First-principles data

compound & symmetry & case & functional & remark & result & measured \\
\hline
WNb2Ge2Si4 & C2/m & +1% uniaxial strain along [001] & LAK & - & theoretical band gap 0.00 eV & - \\
MnCo₃ & R3̄m, no. 166 & - & DFT (PBEsol) & - & magnetic moment 0.47 μB/atom & Co0.75Mn0.25 (alloy, Fm-3m): saturation moment per atom = 0.5 μB (magnetisation) \\
CI3F3Ge & C2/m & - & rVV10 & - & E_f -1.08 eV/atom & - \\
SnC & R3m & - & HSE06 hybrid DFT & - & theoretical band gap 1.64 eV & - \\
Ta5Nb & P-3m1 & +1.5% uniaxial strain along [0001] & HSE06 hybrid DFT & - & theoretical band gap 0.00 eV & - \\
Ba₂RhAu & R3m, no. 160 & - & DFT-LDA & doubtful: it includes the strain energy of another functional's geometry & E_f -0.31 eV/atom & - \\
WFe₂Ni₅ & I4/mmm, no. 139 & - & r2SCAN meta-GGA & - & K0 223 GPa & - \\
CoCrRhSe4 & Cm & spins up-up-down & AM05 & - & largest atomic spin magnetic moment 2.342 μ_B; energy relative to the ferromagnetically initialized state 9.158 meV per Cr atom & - \\